crystal, space group, functional, result, expt.
monoclinic NpHgLiO5, "C2/c, monoclinic", DFT (r2SCAN), volume 14.8 Å³/atom, -
orthorhombic TiLiCsSe3, "Cmcm, orthorhombic", r2SCAN+rVV10, hole mass (along c) 0.44 m_e; hole mass (along b) 0.72 m_e; hole mass (along a) 10 m_e, -
beta-NbPd3, Pmmn, DFT (r2SCAN), nearest neighbours (Nb–Pd) 2.71 Å; nearest neighbours (Pd–Pd) 2.74 Å, -
LaCuAuSi2, I-4m2, DFT (r2SCAN), mean Bader basin volume (La) 20.8 Å³; mean Bader basin volume (Cu) 14.2 Å³; mean Bader basin volume (Au) 22.4 Å³; mean Bader basin volume (Si) 17.1 Å³, -
monoclinic ZrHf2Sc3, "P21/m, monoclinic", DFT (r2SCAN), reflectance (450 nm) 57 %; reflectance (550 nm) 55 %; reflectance (633 nm) 51 %; reflectance (650 nm) 51 %, -
tetragonal GaPdMg4, "I422, tetragonal", DFT (r2SCAN), volume 19.2 Å³/atom, -
rhombohedral ScYN2, "R-3m, rhombohedral", DFT (r2SCAN), mean Bader charge (Y) 1.94 e; mean Bader charge (Sc) 1.90 e; mean Bader charge (N) -1.92 e, -
monoclinic NaPuP2O8, "C2/m, monoclinic", DFT (r2SCAN), effective density of valence states at 300 K 1.5e+20 per cm³; distance to the next valence band of its spin 0.20 eV; distance to the valence top of the other spin 0.11 eV, -
monoclinic K3YbS3O12, "Cc, monoclinic", DFT (r2SCAN), bulk over shear modulus 1.83; longitudinal sound speed 4.24 km/s; transverse sound speed 2.38 km/s; mean sound speed 2.65 km/s; Debye temperature 319 K; minimum lattice thermal conductivity 0.82 W/(m K), -
triclinic C11H12BrClN2O2, "P-1, triclinic", r2SCAN+rVV10, "electrons per atom (filled shells, C 2p) 2.7; band centre from the valence band top (filled shells, C 2p) -4.88 eV; electrons per atom (filled shells, H 1s) 0.6; band centre from the valence band top (filled shells, H 1s) -6.25 eV; electrons per atom (filled shells, O 2p) 4.8; band centre from the valence band top (filled shells, O 2p) -3.65 eV", -
rock-salt ScSb, -, r2SCAN+rVV10, formation energy -1.13 eV/atom, "formation enthalpy = -224 kJ/mol (298 K, direct synthesis calorimetry)"
orthorhombic Pd5Hf, "Cmmm, orthorhombic", DFT (r2SCAN), interband ε2 (0.5 eV) 35; interband ε2 (0.75 eV) 35; interband ε2 (1 eV) 35; interband ε2 (1.25 eV) 30; interband ε2 (1.5 eV) 25; interband ε2 (2 eV) 22, -